First-principles data

Compound, Space group, System, Functional, Remark, Electron affinity [eV], experimental value
boron nitride (BN), P6̄m2, "isolated sheet, 1 layer", r2SCAN+rVV10, -, 0.87, "BN (cubic, F-43m): electron affinity -0.3 eV"
1T-tin diselenide, P3̄m1, "isolated sheet, 1 layer", PBE+D3(BJ), -, 5.20, SnSe2 (P-3m1): electron affinity 5.18 eV (n-type)
Bi2Te2Se, R-3m, "sheet, 1 layer", LDA, -, 4.75, -
aluminum nitride (AlN), -, isolated sheet, HSE06@PBE, -, 2.17, -
lithium zinc nitride (LiZnN), -, "(110) surface slab, about 10 Å thick, with In for the outermost Li", HSE06@PBE, -, 3.19, -
lutetium oxide (Lu₂O₃), P3̄m1, "(0001)-oriented surface, 5.6 Å film", PBEsol, -, 3.00, Lu2O3 (Ia-3): electron affinity 2 eV
Bi₃SbTe₆, Cm, "isolated sheet, 1 layer", PBE+D3(BJ), -, 4.26, -
hexagonal barium chloride, -, "(101̄0)-oriented surface, 6.9 Å film", PBE, -, 2.19, -
Bi₃SbS₃Te₃, Pm, "isolated sheet, 1 layer", PBE+D3(BJ), doubtful, 4.74, -
ZrO2, Pca21, "(100) surface, 5.3 Å film", PBE, -, 3.49, ZrO2 (phase not stated): electron affinity 2.07 eV
GaBP₂, R3m, "(112̄0)-oriented surface, 7.0 Å film", LDA, -, 4.86, -
WSeTe, P6₃mc, "isolated sheet, 2 layers", LDA, doubtful, 4.57, -
MoO2Br2, -, "Cl substituting for O (site 2 of 2) in a sheet, 25% Cl", PBEsol, -, 5.60, -
Al₂AsSb, R3m, "(112̄0)-oriented surface, 6.3 Å film", HSE06@PBE, -, 4.73, -
zinc-blende GaP, F-43m, "(110) surface, 5.8 Å film", PBE, -, 4.90, "electron affinity 3.74 eV ((110) face, photoemission ionisation energy less the band gap)"
CdHgTe₂, R3m, "(112̄0)-oriented surface, 4.7 Å film", PBE, -, 3.69, -